Calculated properties

Experimentally, CdSe (P63mc) has a volume of 28.05 Å³/atom (diffraction).
Task: estimate the r2SCAN meta-GGA result for wurtzite cadmium(II) selenide.
Answer: volume 28.9 Å^3/atom

Experimentally, Ba1 Cl1 F1 (P4/nmm) has a volume of 23.56 Å³/atom (diffraction).
Q: What does DFT (PBE) give for Ba1 Cl1 F1 (F-43m, #216)?
A: The volume is 28.1 Å^3/atom.

Q: What does DFT (PBE) give for ordered VSi0.5Ge0.5 (Pmmm, #47)?
A: The volume is 13.8 Å^3/atom.

Q: What does SevenNet-l3i5 (machine-learned potential) give for Al3As2Sb (Imm2) (-1% biaxial strain in the (001) plane)?
A: The volume is 25.8 Å^3/atom.

Task: estimate the WC result for Al2 Ge1 O7 Si1 (Cm, #8).
Answer: volume 10.5 Å^3/atom

Experimentally, AlN (P63mc) at ambient pressure has a volume of 10.43 Å³/atom (diffraction).
Task: estimate the DFT (PBEsol) result for layered hexagonal aluminium nitride (P6_3/mmc, #194) (at 10 GPa).
Answer: volume 9.4 Å^3/atom

Q: What does MACE-MPA-0 (machine-learned potential) give for Bi2ScAlO6 (P4/mmm)?
A: The volume is 12.4 Å^3/atom.

Task: estimate the SevenNet-0 (machine-learned potential) result for PtHgO2 (P21/c) (-1% uniaxial strain along [010]) (remark: doubtful: it relaxed to a cell whose proportions differ from the given one's by over 8%).
Answer: volume 15.5 Å^3/atom

Task: estimate the DFT (PBE) result for Al2 In1 O6 Y1 (R32, #155) (-3% biaxial strain in the (0001) plane).
Answer: volume 9.9 Å^3/atom

Q: What does DFT (PBEsol) give for Al16 Co7 Zr6 (Fm-3m, #225) (+0.5% uniaxial strain along [001])?
A: The volume is 14.6 Å^3/atom.

Experimentally, unstrained AgTcO4 (I41/a) has a volume of 13.84 Å³/atom (100 K, diffraction).
Q: What does r2SCAN meta-GGA give for scheelite-type silver pertechnetate (I4_1/a, #88) (+1% uniaxial strain along [001])?
A: The volume is 13.5 Å^3/atom.

Task: estimate the PBE+D3(BJ) result for Cl1 N1 Zn2 (P3m1, #156) (-1% biaxial strain in the (0001) plane).
Answer: volume 16.3 Å^3/atom

Q: What does DFT (PBEsol) give for MgHgZnTe3 (Cm)?
A: The volume is 31.9 Å^3/atom.

Q: What does PBE+U give for Cr3 F12 V1 (I4/mmm, #139)?
A: The volume is 14.8 Å^3/atom.

In the lab, unstrained MoO3 (Pnma) shows a volume of 12.68 Å³/atom (diffraction).
Task: estimate the rVV10 result for molybdic oxide-II (P2_1/m, #11) (+1.6% uniaxial strain along [010]).
Answer: volume 12.9 Å^3/atom

Q: What does rev-vdW-DF2 give for WZrSe2Te2 (P3m1)?
A: The volume is 25.2 Å^3/atom.

When NiFe (P4/mmm) is measured, the volume is 11.49 Å³/atom (diffraction).
Q: What does CHGNet 0.3.0 (machine-learned potential) give for tetrataenite (NiFe)?
A: The volume is 11.2 Å^3/atom.

Q: What does MACE-MPA-0 (machine-learned potential) give for Cd2 F8 K1 Sc1 (Cm, #8) (+1.5% uniaxial strain along [010])?
A: The volume is 19.1 Å^3/atom.

Task: estimate the vdW-DF-cx result for Au1 Ni5 Sn2 (Amm2, #38).
Answer: volume 13.6 Å^3/atom

When unstrained TiCu (P4/nmm) is measured, the volume is 14.22 Å³/atom (diffraction).
Task: estimate the SevenNet-l3i5 (machine-learned potential) result for gamma-TiCu (-1.6% uniaxial strain along [100]).
Answer: volume 14.3 Å^3/atom

Q: What does SevenNet-l3i5 (machine-learned potential) give for Au1 In1 Sb2 (P3m1, #156) (remark: doubtful: it relaxed to a cell whose proportions differ from the given one's by over 8%)?
A: The volume is 33.6 Å^3/atom.

Q: What does PET-OMAD-S (machine-learned potential) give for Ga1 In2 N3 (P-3m1, #164) (+2.25% biaxial strain in the (10-10) plane)?
A: The volume is 11.9 Å^3/atom.

Task: estimate the r2SCAN meta-GGA result for Al1 Ga1 In4 N6 (Cm, #8).
Answer: volume 13.8 Å^3/atom

In experiments on unstrained SiO2 (P3221), the volume is 13.03 Å³/atom (diffraction).
Task: estimate the DFT (PBEsol) result for alpha-quartz SiO2 (P3121) (+2.25% biaxial strain in the (0001) plane).
Answer: volume 13.4 Å^3/atom